Simulation summary

Experimentally, Ag2HgI4 (I-4) has a band gap of 2.45 eV (nanostructure, diffuse reflectance). Within HSE06 hybrid DFT, tetragonal Ag$_2$HgI$_4$ (space group No. 82) is found to have a calculated largest spacing between adjacent energy levels near the Fermi level of 2.253 eV and a calculated HOMO-LUMO gap of 2.253 eV.

Within r2SCAN meta-GGA, a trigonal LiLuTe$_2$(11$\bar{2}$0) slab (space group No. 164) (d$_{slab}$ = 6.3 Å) is found to have a valence band maximum below the vacuum level of 5.34 eV.

Oxygen-site sulfur (site 5 of 6) in monoclinic MgZnSnO$_4$ (space group No. 8) (site fraction 1/16) was studied in HSE06 hybrid DFT, where its calculated HOMO-LUMO gap equals 1.287 eV.

Germanium-site indium in orthorhombic Ag$_2$GeSSe$_2$ (space group No. 36) (site fraction 1/6) was studied in optPBE-vdW, where its calculated HOMO-LUMO gap equals 0.000 eV.

Within r2SCAN+rVV10, P substituting for Se in RbFeSe2 (space group C2/c) (1 in 16) is found to have a net μ$_{spin}$ per cell of 1 Bohr magnetons and a maximum atom-resolved spin moment of 3.486 Bohr magnetons.

a monoclinic CaBiS$_2$Br(010) slab (space group No. 12) (d$_{slab}$ = 4.0 Å) was studied in HSE12, where its valence band maximum below the vacuum level equals 7.03 eV.

a monoclinic Pd$_3$AuCu(001) slab (space group No. 15) (d$_{slab}$ = 8.9 Å) was studied in BLYP (remark: doubtful: it includes the strain energy of another functional's geometry), where its E$_{surf}$ equals 0.84 J/m2.

a tetragonal HfMn$_4$As$_2$(100) slab (space group No. 136) (d$_{slab}$ = 3.5 Å) was studied in DFT (PBEsol) (remark: doubtful), where its calculated bandgap energy equals 0.00 eV.

Within HISS, ruthenium-site arsenic in tetragonal Ru$_2$Al$_3$ (space group No. 139) (5.56% As substitution) is found to have a DOS within ~0.4 eV of E$_F$ of 0.165 states/eV per atom.

Within r2SCAN meta-GGA, Re substituting for Zn in ZnTe (space group F-43m) (1 in 16) is found to have a lattice constant a of 6.110 Å, a mean distance between the dopant and its 4 nearest neighbours of 2.597 Å and a relative change in mean atomic volume of -0.155 %.

Within r2SCAN meta-GGA, a monoclinic PdTeSe(010) slab (space group No. 11) (d$_{slab}$ = 9.8 Å) is found to have an average nearest-neighbour interatomic distance of 2.551 Å, a film thickness t from the outermost nuclear positions of 8.242 Å and a separation of the closest pair of atoms of 2.506 Å.

Within r2SCAN meta-GGA, monoclinic Hf$_2$Ti$_2$N$_3$ (space group No. 12) is found to have a DOS within ~0.2 eV of E$_F$ of 0.421 states/eV per atom.

Within DFT (PBEsol), tungsten-site tantalum (site 2 of 2) in orthorhombic TiW$_2$NbO$_8$ (space group No. 25) (site fraction 1/4) is found to have a ΔE$_{sub}$ of -2.77 eV.

tetragonal TiNb$_2$ (space group No. 139) was studied in MS0, where its DOS within ~0.4 eV of E$_F$ equals 1.546 states/eV per atom.

Within optB88-vdW, a wurtz-stannite Ag$_2$ZnSiS$_4$(010) slab (d$_{slab}$ = 13.8 Å) is found to have a valence band maximum below the vacuum level of 5.30 eV.

Within DFT-LDA, a trigonal Rb$_2$YScS$_4$(11$\bar{2}$0) slab (space group No. 164) (d$_{slab}$ = 3.9 Å) is found to have a valence band maximum below the vacuum level of 5.30 eV.